[OFR2] PdCoV₆ [Pm-3]: E_f = -0.2 eV per atom
[GLLB-SC] Pt₂SnS₄Se₂ [P3m1], +1.5% biaxial strain in the (0001) plane: calculated bandgap = 0.9 eV
[r2SCAN+D3(BJ)] Pt₄YCa₃ [I4/mmm]: volume = 20 Å^3/atom
[HSE06 hybrid DFT] Ti3Cu2In3 [P-62m], -0.8% biaxial strain in the (0001) plane: electronic DOS in a window of about ±0.2 eV centered on the Fermi energy = 0.367 states/eV per atom, spin polarisation near the Fermi level = -77.81 %, largest atomic spin magnetic moment = 0.321 μ_B, E_strain = 1.314 meV/atom, mean in-plane stress σ_∥ (positive = tensile) = -1.335 GPa
[HSE06+D3] CBr4 [I-42m]: volume = 34 Å^3/atom [expt.: CBr4 (C2/c): volume = 31.88 Å³/atom (diffraction)]
[PET-OMat-S (machine-learned potential)] PtCe [R-3m]: relative energy E_rel (reference: Cmcm structure) = 678.8 meV/atom
[r2SCAN meta-GGA] Sc₄CGa₂ [I4/mmm], on the lattice of Y4CGa2: C44 = 12.24 GPa, Hill-averaged Poisson ratio = 0.010, longitudinal sound velocity v_l (polycrystalline) = 3.349 km s⁻¹, transverse sound velocity v_t of the polycrystalline aggregate = 2.357 km s⁻¹, θ_D from the mean sound velocity = 263.6 K
[r2SCAN+rVV10] lead zirconate titanate 50/50 [Pmm2], +1.5% biaxial strain in the (001) plane: calculated bandgap = 2.7 eV
[WC] Bi2Ir2O7 [Fd-3m], -0.75% biaxial strain in the (111) plane: electronic DOS in a window of about ±0.4 eV centered on the Fermi energy = 0.334 states/eV per atom, E_strain = 1.631 meV/atom, mean in-plane stress σ_∥ (positive = tensile) = -2.598 GPa
[DFT (PBEsol)] ordered Ga₀.₃₇₅Al₀.₆₂₅N [Pm], Pm order with 58% unlike pairs: E_f = -1.2 eV per atom
[MACE-MPA-0 (machine-learned potential)] ScGaMgO4 [R3m]: bulk modulus = 153 GPa
[mBEEF] TiSn2S2Se4 [P3m1], at 3 GPa: absorption edge at α = 10 μm⁻¹ = 1.477 eV, optical reflectance for 589 nm light = 31.71 %, refractive index at a wavelength of 589 nm = 3.298, extinction coefficient k at 589 nm = 0.919, refractive index at a wavelength of 193 nm = 2.190, extinction coefficient k at 193 nm = 2.275
[HSE06 hybrid DFT] CdPb₅S₆ [P-3m1], at 2 GPa: calculated lowest direct bandgap = 0.924 eV
[WC] InAgSeTe [R3m], -2.4% biaxial strain in the (0001) plane: electronic DOS in a window of about ±0.2 eV centered on the Fermi energy = 0.303 states/eV per atom
[r2SCAN meta-GGA] PbZnCu₄ [P-1]: volume = 15 Å^3/atom
[r2SCAN meta-GGA] fcc zirconium: electronic DOS in a window of about ±0.4 eV centered on the Fermi energy = 1.409 states/eV per atom, Voigt–Reuss–Hill shear modulus = 35.37 GPa, E_Hill = 93.79 GPa, C11 = 148.1 GPa, C12 = 44.56 GPa, C13 = 76.55 GPa [expt.: Zr (P63/mmc): shear modulus = 36.3 GPa (sound velocities), Young's modulus = 94 GPa (commercially pure)]